Benchmark for octahydridosilsesquioxane (Si2O3H2) (R-3)

Density
- calculated, HSE06+D3: 1.961 g/cm³
- measured: 1.88 g/cm³ (293 K)

Lattice constant a
- calculated, HSE06+D3: 9.059 Å
- measured: 9.047 Å (100 K, diffraction)
- measured: 9.053 Å (29 K, diffraction)
- measured: 9.131 Å (diffraction)

Lattice constant c
- calculated, HSE06+D3: 15.18 Å
- measured: 15.149 Å (29 K, diffraction)